{"formula": "V2Se3", "sg": "C2/c", "xc": "r2SCAN", "magnetization [T]": 0.47, "spin polarization at EF [%]": 100}
{"formula": "MgAgGa", "sg": "P-62m", "xc": "r2SCAN", "imaginary part of the dielectric constant due to interband transitions at 3 eV": 11, "imaginary part of the dielectric constant due to interband transitions at 5 eV": 2.6}
{"formula": "SrFeF5", "sg": "Cm", "xc": "r2SCAN+U", "volume [Å^3/atom]": 15, "expt.": "SrFeF5 (P21/c): volume = 13.46 Å³/atom (diffraction)"}
{"formula": "Li2NdPmSe4", "sg": "P2/m", "xc": "r2SCAN", "remark": "4f levels left out", "calculated smallest direct gap [eV]": 1.74}
{"formula": "Ni2AuIn", "sg": "P4/mmm", "xc": "r2SCAN", "σ_abs/V for a small spherical nanoparticle in water at λ = 400–700 nm [μm²/μm³]": 18, "σ_abs/V for a small spherical nanoparticle in water at λ = 700–1350 nm [μm²/μm³]": 4.3}
{"formula": "TlCa3Fe2O8", "sg": "Pmm2", "xc": "HSE06", "calculated VBM–CBM gap [eV]": 0.0}
{"formula": "Sr2GaRuO6", "sg": "C2/m", "xc": "r2SCAN", "energy offset ΔE to the next same-spin valence band [eV]": 0.28}
{"formula": "CaPt4Au8", "sg": "I4/mmm", "xc": "r2SCAN", "EFG tensor eigenvalue Vzz for Ca [×10²¹ V/m²]": 1.54, "Ca-site field-gradient asymmetry parameter": 0.00, "absolute value of eQV_zz/h at the calcium nucleus [MHz]": 1.52, "highest nuclear quadrupole resonance frequency of calcium [MHz]": 0.325}